Computed values

Within PBEsol, harmonic, hexagonal ZrBeB (#194) is found to have a softest optical mode frequency at q = 0 in GGA-PBEsol (negative if unstable) of 198 cm^-1, a PBEsol maximum zone-center phonon frequency without the nonanalytic term of 710 cm^-1, a lowest phonon frequency at cell-doubling q-points (PBEsol, negative if imaginary) of 131 cm^-1, a largest imaginary phonon frequency from PBEsol (shown as negative, 0 if none) of 0 cm^-1, an ω_max (PBEsol phonons) of 710 cm^-1 and an average phonon wavenumber in GGA-PBEsol of 416 cm^-1. AcC6 (P6/mmm) was studied in PBEsol, harmonic, where its softest optical mode frequency at q = 0 in GGA-PBEsol (negative if unstable) equals 108 cm^-1, its PBEsol maximum zone-center phonon frequency without the nonanalytic term equals 1512 cm^-1, its lowest phonon frequency at cell-doubling q-points (PBEsol, negative if imaginary) equals 52 cm^-1, its largest imaginary phonon frequency from PBEsol (shown as negative, 0 if none) equals 0 cm^-1, its ω_max (PBEsol phonons) equals 1535 cm^-1 and its average phonon wavenumber in GGA-PBEsol equals 748 cm^-1. Within PBEsol, harmonic, CaNi2P2 (I4/mmm) is found to have a softest optical mode frequency at q = 0 in GGA-PBEsol (negative if unstable) of 141 cm^-1, a PBEsol maximum zone-center phonon frequency without the nonanalytic term of 380 cm^-1, a lowest phonon frequency at cell-doubling q-points (PBEsol, negative if imaginary) of 106 cm^-1, a largest imaginary phonon frequency from PBEsol (shown as negative, 0 if none) of 0 cm^-1, an ω_max (PBEsol phonons) of 382 cm^-1 and an average phonon wavenumber in GGA-PBEsol of 234 cm^-1. Within PBEsol, harmonic, ScAuAl (P-62m) (element: Au) is found to have a softest optical mode frequency at q = 0 in GGA-PBEsol (negative if unstable) of 90 cm^-1, a PBEsol maximum zone-center phonon frequency without the nonanalytic term of 312 cm^-1, a lowest phonon frequency at cell-doubling q-points (PBEsol, negative if imaginary) of -37 cm^-1, a largest imaginary phonon frequency from PBEsol (shown as negative, 0 if none) of -37 cm^-1 and an ω_max (PBEsol phonons) of 312 cm^-1. Within PBEsol, harmonic, rhombohedral AgBiS2 (#166) (element: Ag) is found to have a softest optical mode frequency at q = 0 in GGA-PBEsol (negative if unstable) of 69 cm^-1, a PBEsol maximum zone-center phonon frequency without the nonanalytic term of 250 cm^-1, a lowest phonon frequency at cell-doubling q-points (PBEsol, negative if imaginary) of -30 cm^-1, a largest imaginary phonon frequency from PBEsol (shown as negative, 0 if none) of -30 cm^-1 and an ω_max (PBEsol phonons) of 250 cm^-1. cubic PtSe2 (#227) was studied in PBEsol, harmonic, where its softest optical mode frequency at q = 0 in GGA-PBEsol (negative if unstable) equals 68 cm^-1, its PBEsol maximum zone-center phonon frequency without the nonanalytic term equals 225 cm^-1, its lowest phonon frequency at cell-doubling q-points (PBEsol, negative if imaginary) equals 30 cm^-1, its largest imaginary phonon frequency from PBEsol (shown as negative, 0 if none) equals 0 cm^-1, its ω_max (PBEsol phonons) equals 227 cm^-1 and its average phonon wavenumber in GGA-PBEsol equals 164 cm^-1. orthorhombic Y2Ge3 (#71) was studied in PBEsol, harmonic, where its softest optical mode frequency at q = 0 in GGA-PBEsol (negative if unstable) equals 89 cm^-1, its PBEsol maximum zone-center phonon frequency without the nonanalytic term equals 241 cm^-1, its lowest phonon frequency at cell-doubling q-points (PBEsol, negative if imaginary) equals -8 cm^-1 and its ω_max (PBEsol phonons) equals 241 cm^-1. orthorhombic CH2N2 (#43) was studied in PBEsol, harmonic, where its softest optical mode frequency at q = 0 in GGA-PBEsol (negative if unstable) equals 357 cm^-1, its PBEsol maximum zone-center phonon frequency without the nonanalytic term equals 3226 cm^-1, its lowest phonon frequency at cell-doubling q-points (PBEsol, negative if imaginary) equals 197 cm^-1, its largest imaginary phonon frequency from PBEsol (shown as negative, 0 if none) equals 0 cm^-1, its ω_max (PBEsol phonons) equals 3273 cm^-1 and its average phonon wavenumber in GGA-PBEsol equals 1164 cm^-1. Within PBEsol, harmonic, SmCuO3 (R-3c) is found to have a softest optical mode frequency at q = 0 in GGA-PBEsol (negative if unstable) of 55 cm^-1, a PBEsol maximum zone-center phonon frequency without the nonanalytic term of 616 cm^-1, a lowest phonon frequency at cell-doubling q-points (PBEsol, negative if imaginary) of 61 cm^-1, a largest imaginary phonon frequency from PBEsol (shown as negative, 0 if none) of 0 cm^-1, an ω_max (PBEsol phonons) of 616 cm^-1 and an average phonon wavenumber in GGA-PBEsol of 301 cm^-1. Within PBEsol, harmonic, cubic perovskite BaNbO3 (element: O) is found to have a softest optical mode frequency at q = 0 in GGA-PBEsol (negative if unstable) of 129 cm^-1, a PBEsol maximum zone-center phonon frequency without the nonanalytic term of 540 cm^-1, a lowest phonon frequency at cell-doubling q-points (PBEsol, negative if imaginary) of 87 cm^-1, a largest imaginary phonon frequency from PBEsol (shown as negative, 0 if none) of 0 cm^-1, an ω_max (PBEsol phonons) of 704 cm^-1 and an average phonon wavenumber in GGA-PBEsol of 310 cm^-1. Within PBEsol, harmonic, hexagonal ZrMoC2 (#194) is found to have a softest optical mode frequency at q = 0 in GGA-PBEsol (negative if unstable) of 120 cm^-1, a PBEsol maximum zone-center phonon frequency without the nonanalytic term of 720 cm^-1, a lowest phonon frequency at cell-doubling q-points (PBEsol, negative if imaginary) of 78 cm^-1, a largest imaginary phonon frequency from PBEsol (shown as negative, 0 if none) of 0 cm^-1, an ω_max (PBEsol phonons) of 720 cm^-1 and an average phonon wavenumber in GGA-PBEsol of 422 cm^-1. tetragonal CsBaI3 (#129) was studied in PBEsol, harmonic, where its softest optical mode frequency at q = 0 in GGA-PBEsol (negative if unstable) equals 25 cm^-1, its PBEsol maximum zone-center phonon frequency without the nonanalytic term equals 101 cm^-1, its lowest phonon frequency at cell-doubling q-points (PBEsol, negative if imaginary) equals 12 cm^-1, its largest imaginary phonon frequency from PBEsol (shown as negative, 0 if none) equals 0 cm^-1, its ω_max (PBEsol phonons) equals 109 cm^-1 and its average phonon wavenumber in GGA-PBEsol equals 60 cm^-1. Within harmonic phonons (PBEsol, with r2SCAN's Born charges), tetragonal GaBAs2 (#122) is found to have a softest optical mode frequency at q = 0 in GGA-PBEsol (negative if unstable) of 101 cm^-1, a PBEsol maximum zone-center phonon frequency without the nonanalytic term of 607 cm^-1, a lowest phonon frequency at cell-doubling q-points (PBEsol, negative if imaginary) of 83 cm^-1, a largest imaginary phonon frequency from PBEsol (shown as negative, 0 if none) of 0 cm^-1, a top of the phonon spectrum calculated with PBEsol of 612 cm^-1 and an average phonon wavenumber in GGA-PBEsol of 288 cm^-1. Within PBEsol, harmonic, tetragonal LaPd2Ge2 (#139) (element: Ge) is found to have a softest optical mode frequency at q = 0 in GGA-PBEsol (negative if unstable) of 50 cm^-1, a PBEsol maximum zone-center phonon frequency without the nonanalytic term of 229 cm^-1, a lowest phonon frequency at cell-doubling q-points (PBEsol, negative if imaginary) of 21 cm^-1, a largest imaginary phonon frequency from PBEsol (shown as negative, 0 if none) of 0 cm^-1, an ω_max (PBEsol phonons) of 234 cm^-1 and an average phonon wavenumber in GGA-PBEsol of 130 cm^-1. Heusler Ni2ZrGa (#225) was studied in PBEsol, harmonic, where its softest optical mode frequency at q = 0 in GGA-PBEsol (negative if unstable) equals 90 cm^-1, its PBEsol maximum zone-center phonon frequency without the nonanalytic term equals 225 cm^-1, its lowest phonon frequency at cell-doubling q-points (PBEsol, negative if imaginary) equals 55 cm^-1, its largest imaginary phonon frequency from PBEsol (shown as negative, 0 if none) equals 0 cm^-1, its ω_max (PBEsol phonons) equals 232 cm^-1 and its average phonon wavenumber in GGA-PBEsol equals 149 cm^-1. Within PBEsol, harmonic, tetragonal CrGe2 (#139) (element: Ge) is found to have a softest optical mode frequency at q = 0 in GGA-PBEsol (negative if unstable) of 195 cm^-1, a PBEsol maximum zone-center phonon frequency without the nonanalytic term of 284 cm^-1, a lowest phonon frequency at cell-doubling q-points (PBEsol, negative if imaginary) of 113 cm^-1, a largest imaginary phonon frequency from PBEsol (shown as negative, 0 if none) of 0 cm^-1, an ω_max (PBEsol phonons) of 313 cm^-1 and an average phonon wavenumber in GGA-PBEsol of 202 cm^-1. PbF2 (Fm-3m) was studied in PBEsol, harmonic, where its softest optical mode frequency at q = 0 in GGA-PBEsol (negative if unstable) equals 109 cm^-1, its PBEsol maximum zone-center phonon frequency without the nonanalytic term equals 248 cm^-1, its lowest phonon frequency at cell-doubling q-points (PBEsol, negative if imaginary) equals 47 cm^-1, its largest imaginary phonon frequency from PBEsol (shown as negative, 0 if none) equals 0 cm^-1, its ω_max (PBEsol phonons) equals 326 cm^-1 and its average phonon wavenumber in GGA-PBEsol equals 151 cm^-1. When it is measured, the highest zone-centre phonon is 257 cm⁻¹ (300 K, Raman scattering). cubic LiPd2Sb (#225) (element: Sb) was studied in PBEsol, harmonic, where its softest optical mode frequency at q = 0 in GGA-PBEsol (negative if unstable) equals 108 cm^-1, its PBEsol maximum zone-center phonon frequency without the nonanalytic term equals 343 cm^-1, its lowest phonon frequency at cell-doubling q-points (PBEsol, negative if imaginary) equals 42 cm^-1, its largest imaginary phonon frequency from PBEsol (shown as negative, 0 if none) equals 0 cm^-1, its ω_max (PBEsol phonons) equals 347 cm^-1 and its average phonon wavenumber in GGA-PBEsol equals 165 cm^-1. Within PBEsol, harmonic, rhombohedral LaC6 (#166) (element: La) is found to have a softest optical mode frequency at q = 0 in GGA-PBEsol (negative if unstable) of 106 cm^-1, a PBEsol maximum zone-center phonon frequency without the nonanalytic term of 1533 cm^-1, a lowest phonon frequency at cell-doubling q-points (PBEsol, negative if imaginary) of 45 cm^-1, a largest imaginary phonon frequency from PBEsol (shown as negative, 0 if none) of 0 cm^-1, an ω_max (PBEsol phonons) of 1539 cm^-1 and an average phonon wavenumber in GGA-PBEsol of 750 cm^-1. Within PBEsol, harmonic, TlCuThTe3 (Cmcm) is found to have a softest optical mode frequency at q = 0 in GGA-PBEsol (negative if unstable) of 16 cm^-1, a PBEsol maximum zone-center phonon frequency without the nonanalytic term of 163 cm^-1, a lowest phonon frequency at cell-doubling q-points (PBEsol, negative if imaginary) of -12 cm^-1, a largest imaginary phonon frequency from PBEsol (shown as negative, 0 if none) of -12 cm^-1 and an ω_max (PBEsol phonons) of 175 cm^-1. Within PBEsol, harmonic, rock-salt YBi (Fm-3m) is found to have a softest optical mode frequency at q = 0 in GGA-PBEsol (negative if unstable) of 147 cm^-1, a PBEsol maximum zone-center phonon frequency without the nonanalytic term of 147 cm^-1, a lowest phonon frequency at cell-doubling q-points (PBEsol, negative if imaginary) of 48 cm^-1, a largest imaginary phonon frequency from PBEsol (shown as negative, 0 if none) of 0 cm^-1, an ω_max (PBEsol phonons) of 168 cm^-1 and an average phonon wavenumber in GGA-PBEsol of 106 cm^-1. tetragonal FeNi2P2 (#115) was studied in PBEsol, harmonic, where its softest optical mode frequency at q = 0 in GGA-PBEsol (negative if unstable) equals 161 cm^-1, its PBEsol maximum zone-center phonon frequency without the nonanalytic term equals 449 cm^-1, its lowest phonon frequency at cell-doubling q-points (PBEsol, negative if imaginary) equals 95 cm^-1, its largest imaginary phonon frequency from PBEsol (shown as negative, 0 if none) equals 0 cm^-1, its ω_max (PBEsol phonons) equals 483 cm^-1 and its average phonon wavenumber in GGA-PBEsol equals 262 cm^-1. trigonal HfBe2Ge2 (#164) (element: Ge) was studied in PBEsol, harmonic, where its softest optical mode frequency at q = 0 in GGA-PBEsol (negative if unstable) equals 106 cm^-1, its PBEsol maximum zone-center phonon frequency without the nonanalytic term equals 555 cm^-1, its lowest phonon frequency at cell-doubling q-points (PBEsol, negative if imaginary) equals -35 cm^-1, its largest imaginary phonon frequency from PBEsol (shown as negative, 0 if none) equals -35 cm^-1 and its ω_max (PBEsol phonons) equals 574 cm^-1. tetragonal Zr2Cu2Cd (#127) was studied in PBEsol, harmonic, where its softest optical mode frequency at q = 0 in GGA-PBEsol (negative if unstable) equals 90 cm^-1, its PBEsol maximum zone-center phonon frequency without the nonanalytic term equals 232 cm^-1, its lowest phonon frequency at cell-doubling q-points (PBEsol, negative if imaginary) equals -74 cm^-1, its largest imaginary phonon frequency from PBEsol (shown as negative, 0 if none) equals -74 cm^-1 and its ω_max (PBEsol phonons) equals 237 cm^-1. Within PBEsol, harmonic, cubic ThNiSn (#216) (element: Sn) is found to have a softest optical mode frequency at q = 0 in GGA-PBEsol (negative if unstable) of 148 cm^-1, a PBEsol maximum zone-center phonon frequency without the nonanalytic term of 155 cm^-1, a lowest phonon frequency at cell-doubling q-points (PBEsol, negative if imaginary) of 65 cm^-1, a largest imaginary phonon frequency from PBEsol (shown as negative, 0 if none) of 0 cm^-1, an ω_max (PBEsol phonons) of 165 cm^-1 and an average phonon wavenumber in GGA-PBEsol of 124 cm^-1. Within PBEsol, harmonic, tetragonal ThRuSn (#129) (element: Sn) is found to have a softest optical mode frequency at q = 0 in GGA-PBEsol (negative if unstable) of 67 cm^-1, a PBEsol maximum zone-center phonon frequency without the nonanalytic term of 195 cm^-1, a lowest phonon frequency at cell-doubling q-points (PBEsol, negative if imaginary) of 17 cm^-1, a largest imaginary phonon frequency from PBEsol (shown as negative, 0 if none) of 0 cm^-1, an ω_max (PBEsol phonons) of 203 cm^-1 and an average phonon wavenumber in GGA-PBEsol of 130 cm^-1. trigonal Ni2In3 (#164) was studied in PBEsol, harmonic, where its softest optical mode frequency at q = 0 in GGA-PBEsol (negative if unstable) equals 111 cm^-1, its PBEsol maximum zone-center phonon frequency without the nonanalytic term equals 216 cm^-1, its lowest phonon frequency at cell-doubling q-points (PBEsol, negative if imaginary) equals 65 cm^-1, its largest imaginary phonon frequency from PBEsol (shown as negative, 0 if none) equals 0 cm^-1, its ω_max (PBEsol phonons) equals 226 cm^-1 and its average phonon wavenumber in GGA-PBEsol equals 138 cm^-1. Within PBEsol, harmonic, hexagonal AlB2 (#191) is found to have a softest optical mode frequency at q = 0 in GGA-PBEsol (negative if unstable) of 298 cm^-1, a PBEsol maximum zone-center phonon frequency without the nonanalytic term of 976 cm^-1, a lowest phonon frequency at cell-doubling q-points (PBEsol, negative if imaginary) of 175 cm^-1, a largest imaginary phonon frequency from PBEsol (shown as negative, 0 if none) of 0 cm^-1, an ω_max (PBEsol phonons) of 1004 cm^-1 and an average phonon wavenumber in GGA-PBEsol of 502 cm^-1. As measured, AlB2 (P6/mmm) has a highest zone-centre phonon of 980 cm⁻¹ (hexagonal AlB2-type, Raman scattering). cubic antiperovskite Ca3BiN (element: N, at: R) was studied in PBEsol, harmonic, where its softest optical mode frequency at q = 0 in GGA-PBEsol (negative if unstable) equals 103 cm^-1, its PBEsol maximum zone-center phonon frequency without the nonanalytic term equals 300 cm^-1, its lowest phonon frequency at cell-doubling q-points (PBEsol, negative if imaginary) equals 65 cm^-1, its largest imaginary phonon frequency from PBEsol (shown as negative, 0 if none) equals 0 cm^-1, its ω_max (PBEsol phonons) equals 450 cm^-1 and its average phonon wavenumber in GGA-PBEsol equals 193 cm^-1. tetragonal ThTc2Si2 (#139) was studied in PBEsol, harmonic, where its softest optical mode frequency at q = 0 in GGA-PBEsol (negative if unstable) equals 93 cm^-1, its PBEsol maximum zone-center phonon frequency without the nonanalytic term equals 386 cm^-1, its lowest phonon frequency at cell-doubling q-points (PBEsol, negative if imaginary) equals 59 cm^-1, its largest imaginary phonon frequency from PBEsol (shown as negative, 0 if none) equals 0 cm^-1, its ω_max (PBEsol phonons) equals 393 cm^-1 and its average phonon wavenumber in GGA-PBEsol equals 216 cm^-1. orthorhombic KLa2CuTeS3 (#63) (element: K) was studied in PBEsol, harmonic, where its softest optical mode frequency at q = 0 in GGA-PBEsol (negative if unstable) equals 31 cm^-1, its PBEsol maximum zone-center phonon frequency without the nonanalytic term equals 326 cm^-1, its lowest phonon frequency at cell-doubling q-points (PBEsol, negative if imaginary) equals 21 cm^-1, its largest imaginary phonon frequency from PBEsol (shown as negative, 0 if none) equals 0 cm^-1, its ω_max (PBEsol phonons) equals 334 cm^-1 and its average phonon wavenumber in GGA-PBEsol equals 143 cm^-1. Within PBEsol, harmonic, rock-salt SnP is found to have a softest optical mode frequency at q = 0 in GGA-PBEsol (negative if unstable) of 140 cm^-1, a PBEsol maximum zone-center phonon frequency without the nonanalytic term of 140 cm^-1, a lowest phonon frequency at cell-doubling q-points (PBEsol, negative if imaginary) of 61 cm^-1, a largest imaginary phonon frequency from PBEsol (shown as negative, 0 if none) of 0 cm^-1, an ω_max (PBEsol phonons) of 257 cm^-1 and an average phonon wavenumber in GGA-PBEsol of 155 cm^-1.